Computed values

Hf2Pt2Se3S5, isolated sheet, +3% in-plane biaxial strain / AM05 / theoretical E_g (direct) 1.453 eV
MgZnGa4O8 (F-43m), -1.2% biaxial strain in the (110) plane / GFN1-xTB (tight binding) / volume per atom 11.2 Å³/atom
orthorhombic CoFe (#65) / DFT (PBE) / electronic density of states near the Fermi level (within about 0.2 eV) 1.085 states/eV per atom / spin polarization ratio near the Fermi energy -54.32 % / largest single-site spin moment (m_max) 2.521 Bohr magnetons [experimental value: CoFe (Pm-3m): ordered moment 2.9 μB (for Fe, ordered alloy, neutron diffraction and magnetometer)]
rhombohedral Sc2O3 (#167) / WC / average electron effective mass 1.68 mₑ
orthorhombic WMo2Si6 (#21), -0.5% biaxial strain parallel to (010) / DFT (PBEsol) / a-axis lattice constant 4.556 Å / lattice parameter b 7.945 Å / c lattice constant 6.548 Å / crystal density 7.625 g cm⁻³ / mean NN distance 2.544 Å / shortest center-to-vertex distance in the Si coordination polyhedron 2.535 Å
trigonal CuGaO2 (#156) / MACE-MPA-0 (machine-learned potential) / formation energy from the elements -1.16 eV atom⁻¹
orthorhombic BaPbHfZrO6 (#47), uniaxially strained by -2% along [010] / r2SCAN meta-GGA / theoretical electronic band gap 3.92 eV
CuPO2H2 (C2/m) / PBE+D3(BJ) / average electron effective mass 0.90 mₑ
cubic Ta2VOs (#225) / PET-OMat-S (machine-learned potential) / arithmetic mean of the Voigt and Reuss shear moduli 93.67 GPa / E_Hill 248.8 GPa / C11 390.2 GPa / C12 166.6 GPa / C44 83.23 GPa / Poisson's ratio ν_H in the Hill approximation 0.328
BaSrZrTiO6 (P4/n) / B3LYP / theoretical electronic band gap 4.32 eV
trigonal CuHgO2 (#156) / DFT (PBEsol) / lowest optical-branch frequency at the BZ center (negative for an imaginary mode) 30.27 cm^-1
cubic BaSnO3 (#221) / DFT (PBEsol) / volume per atom 14.1 Å³/atom [experimental value: volume 13.87 Å³/atom (diffraction)]